Simulation summary

When ordered BBr₀.₅I₂.₅ [Pm, no. 6] (at 2 GPa) is calculated with optB88-vdW, the calculated min. direct gap is 2.259 eV.

We ran HSE06 on Mg4SSe3 [Pm-3m] (+0.8% uniaxial strain along [110]) and found that its calculated min. direct gap is 2.735 eV.

When Rb2SBr4I2 [C2/m] is calculated with BEEF-vdW, the calculated min. direct gap is 1.201 eV.

We ran HISS+SOC on Al8P4As3Sb [P3m1] and found that its calculated min. direct gap is 1.341 eV and its m_h* (harmonic average over directions) is 0.268 m_e.

When C₆Li₂N₆RuZn [Fm-3m, no. 225] is calculated with HSE06, the calculated min. direct gap is 4.126 eV.

Experiment gives unstrained AlP (zincblende, F-43m) a smallest direct gap of 3.63 eV (4 K, optical). We ran r2SCANh on B3 aluminum phosphide (-2.4% biaxial strain in the (111) plane) and found that its calculated min. direct gap is 4.413 eV.

When SrO (phase not stated) is measured, the smallest direct gap is 5.79 eV (2 K, at X). When SrO [P63/mmc] is calculated with HSE06, the calculated min. direct gap is 4.490 eV.

When Al₃As₅BGa [R3m, no. 160] (on the lattice of InAl3BAs5) is calculated with GW (G0W0 from r2SCAN), the calculated min. direct gap is 0.943 eV.

When N3SO2F [Cc] is calculated with HSE03, the calculated min. direct gap is 5.890 eV.

We ran PBEsol on RbKNaSb [F-43m] and found that its calculated min. direct gap is 0.757 eV.

We ran HSE06 on Be₄CsP₃ [P4/mmm, no. 123] (+2% uniaxial strain along [100], other dimensions held) and found that its calculated min. direct gap is 1.433 eV.

In the lab, Ga2Te5 (I4/m) shows a smallest direct gap of 1.36 eV (film, optical absorption corrected for scattering). We ran MGGAC on digallium pentatelluride [I4/m, no. 87] (+2.4% biaxial strain in the (001) plane) and found that its calculated min. direct gap is 1.963 eV.

We ran rSCAN on AlO₈ScTa₂ [Cmmm, no. 65] and found that its calculated min. direct gap is 2.887 eV.

When AgCsKSb [P2₁/m, no. 11] (-1.2% biaxial strain in the (001) plane) is calculated with HSE06, the calculated min. direct gap is 1.688 eV, the strain energy E_s is 0.573 meV/atom and the mean in-plane stress (negative in compression) is -0.199 GPa.

When Bi₂CsRbS₄ [C2, no. 5] (+2.4% shear strain between [100] and [010]) is calculated with HSE06, the calculated min. direct gap is 2.765 eV, the strain energy E_s is 0.402 meV/atom and the shear stress component is 0.144 GPa.

When InP0.4As0.6 (alloy, F-43m) is measured, the band gap is 0.79 eV (film, 77 K, photoluminescence). We ran r2SCAN0 on ordered InP₀.₄As₀.₆ [Cm, no. 8] (at 6 GPa) and found that its calculated min. direct gap is 2.149 eV.